DFT results

Co2 Ni1 Ta1 (space group R-3m) was studied in EAM (force field), where its B0 equals 219 GPa.
rutile VO2 (space group P4_2/mnm) was studied in HISS, where its maximum local spin moment equals 0.877 Bohr magnetons.
Within r²SCAN+D3(BJ), Al-site Zn in Ag3 Al2 La1 (space group P6/mmm) (1 of 12 replaced) is found to have a substitution energy of 0.14 eV.
Within optB88-vdW, In-site Pb in In1 Li1 Pd1 Zr1 (space group F-43m) (1 of 8 replaced) is found to have a computed largest gap near EF of 0.651 eV and a computed E_LUMO − E_HOMO of 0.000 eV.
Within LDA, the Mo3 Nb4 V2 (10-10) surface (space group P-3m1) (film 7.8 angstroms in thickness) (remark: doubtful: it includes the strain energy of another functional's geometry) is found to have a surface energy σ of 3.17 J/m².
Mo14 Nb1 Ti1 (space group Cmmm) was studied in vdW-DF3-opt2, where its DOS within ~0.4 eV of EF equals 0.583 states/eV per atom.
K2SeSO8 (space group P1) was studied in DSH, where its computed band gap equals 8.98 eV.
Within HSE12s, the (11-20) surface of MgSc4PdCu2 (space group R-3m) (4.7 Å film) is found to have a workfunction of 3.57 eV.
Ni3CuAl2 (space group Cmmm) was studied in r2SCAN, where its cell parameter a equals 3.468 Å, its cell parameter along the b axis equals 11.27 Å, its c equals 3.520 Å, its mass per unit volume equals 7.091 g/cm3, its mean nearest-neighbor separation equals 2.471 Å and its shortest interatomic distance equals 2.471 Å.
Within HSE06, Sn-site Zn (site 2 of 3) in Ga1 La4 Sn3 (space group Pmm2) (1 of 12 replaced) is found to have a DOS within ~0.4 eV of EF of 0.705 states/eV per atom.
Within HSE12, Sr-site La in As3 Ge1 Pd4 Sr2 (space group C222) (1 of 6 replaced) is found to have a DOS within ~0.4 eV of EF of 0.373 states/eV per atom.
Within LDA, Au6 Cu7 (space group R-3m) is found to have a DOS within ~0.4 eV of EF of 0.308 states/eV per atom.
Within r2SCAN, Ga-site Si (4-fold site) in Ca2 Ga3 Ir4 Ta1 (space group C222) (1 of 9 replaced) is found to have a cell parameter a of 5.875 Å, a cell parameter along the b axis of 5.878 Å, a c of 10.77 Å, an avg. dopant–NN distance (4 neighbors) of 2.447 Å and a volume change per atom of -0.474 %.
Mg-site Cd (site 3 of 3) in Ga1 In6 Mg5 (space group Immm) (Cd doping level: 20%) was studied in vdW-DF-cx, where its DOS within ~0.4 eV of EF equals 0.390 states/eV per atom.
Within LDA, the M-YTaO4 (110) surface (film 9.5 angstroms in thickness) is found to have a computed band gap of 3.83 eV. Measurements on bulk YTaO4 (C2/c) find an optical gap of 5.0 eV (single crystal, absorption edge from Tauc plots of polarized transmittance).
Within r2SCAN, Se substituting for N (site 2 of 2) in orthorhombic MgSiN2 (space group Pna21) (3.12% Se) is found to have a net spin magnetic moment per cell of 1 Bohr magnetons and a maximum local spin moment of 0.089 Bohr magnetons.
A 2D sheet of Br6 Ca1 Th1 (space group Pmma) (2-layer-thick film) was studied in r²SCAN+D3(BJ) (remark: doubtful: the cell may not be fully relaxed), where its E_vac − E_VBM equals 6.78 eV.
Within LDA, the As4 P1 Sn5 (001) surface (space group I4/mmm) (film 14.2 angstroms in thickness) (remark: doubtful: it includes the strain energy of another functional's geometry) is found to have a surface energy σ of 0.49 J/m².
Within r²SCAN+SOC, Sn-site Sb in Mg2 Si1 Sn1 Sr1 (space group I4mm) (1 of 5 replaced) is found to have a DOS within ~0.4 eV of EF of 0.304 states/eV per atom.
the Au1 Ca1 Ga2 Pd1 (100) surface (space group P4/nmm) (film 8.4 angstroms in thickness) was studied in HISS (remark: doubtful: it includes the strain energy of another functional's geometry), where its surface energy σ equals 1.04 J/m².
As1 Cd2 Fr4 Sb3 Zn2 (space group Imm2) was studied in r2SCAN, where its polycrystalline shear wave velocity equals 1.512 km/s and its Debye temperature from elastic constants equals 147.7 K.
Within SevenNet-0 (machine-learned potential), O-site F (site 3 of 4) in Mg1 O2 Zn1 (space group Cmmm) (1 of 12 replaced) is found to have a substitution energy of 1.04 eV.
Within PBEsol, Sn1 Y2 Zn1 (space group P-1) is found to have a DOS within ~0.4 eV of EF of 0.947 states/eV per atom.
Within MACE-MPA-0 (machine-learned potential), O1 Sb1 Y1 Zn1 (space group P4/nmm) is found to have an average volume per atom of 20.2 Å3/atom.